{"compound": "AlB2-type CrB2", "system": "+2% biaxial strain in the (0001) plane, other dimensions held", "method": "vdW-DF2", "remark": "doubtful", "energy relative to the unstrained cell [meV/atom]": 11.62, "mean in-plane stress, positive in tension [GPa]": 11.14}
{"compound": "Ba5 Bi2 O1 Se1", "space_group": "P4/mmm", "method": "SCAN", "hole mass (harmonic mean over directions) [m_e]": 0.212}
{"compound": "C4 Cr1 Ti1 V2", "space_group": "R3m", "system": "-0.75% biaxial strain in the (0001) plane", "method": "r²SCAN", "lattice constant a [Å]": 2.923, "lattice constant c [Å]": 29.05, "density [g/cm³]": 5.789, "mean distance to the nearest neighbour [Å]": 2.063, "shortest distance from Ti to its first shell of neighbours [Å]": 2.119, "longest distance from Ti to its first shell of neighbours [Å]": 2.125}
{"compound": "Se1 Ti1", "space_group": "Pnma", "method": "AM05", "density of states within about 0.4 eV of the Fermi level [states/eV per atom]": 0.647}
{"compound": "Ge1 Sn2", "space_group": "Fm-3m", "method": "HSE06", "density of states within about 0.2 eV of the Fermi level [states/eV per atom]": 0.351, "mean Fermi velocity [10⁵ m/s]": 10.72}
{"compound": "S1 Se1 W1", "space_group": "P3m1", "system": "P3m1 order with 33% unlike pairs", "method": "HSE06+D3", "density [g/cm³]": 8.549, "mean distance to the nearest neighbour [Å]": 2.447, "lattice constant a [Å]": 3.204, "lattice constant c [Å]": 19.32}
{"compound": "Fe7 Pt1", "space_group": "Cmmm", "method": "PET-OMat-S (machine-learned potential)", "volume [Å³ per atom]": 12.3}
{"compound": "Re1 Ta1 W5", "space_group": "Fmm2", "method": "PBEsol", "remark": "without LO-TO splitting", "top optical phonon [cm⁻¹]": 210}
{"compound": "Ti2SiGeO8", "space_group": "Pmma", "method": "HSE06", "calculated smallest direct gap [eV]": 2.843}
{"compound": "Au1 Cu1 O4 Sr2", "space_group": "C2/m", "method": "PBEsol", "remark": "doubtful: two programs disagree under PBEsol", "hole mass (harmonic mean over directions) [m_e]": 1.839}
{"compound": "Ag2 Ca1 Sn1 Te4", "space_group": "I-42m", "method": "HSE06", "energy of formation [eV per atom]": -0.57}
{"compound": "La3 Ru1 Si1", "space_group": "Pm-3m", "method": "SOGGA", "volume [Å³ per atom]": 29.5}
{"compound": "rock-salt CsH", "space_group": "Fm-3m", "method": "r²SCAN+rVV10", "bulk modulus [GPa]": 11, "expt.": "bulk modulus = 8 GPa (powder, high-pressure X-ray diffraction)"}
{"compound": "Cl1 Na1 O2", "space_group": "Cmcm", "method": "PBEsol", "calculated smallest direct gap [eV]": 2.841}
{"compound": "quaternary Heusler CrFeCoGe", "space_group": "F-43m", "system": "-0.8% biaxial strain in the (001) plane", "method": "PBEsol", "net moment [μB per atom]": 0.75, "expt.": "unstrained CrFeCoGe (F-43m): saturation moment per atom = 0.7625 μB (polycrystal, 1.8 K, VSM)"}
{"compound": "Cd5SnSe4Te2", "space_group": "Pmm2", "system": "on the lattice of Hg5SnSe4Te2", "method": "LDA", "density of states within about 0.4 eV of the Fermi level [states/eV per atom]": 0.334}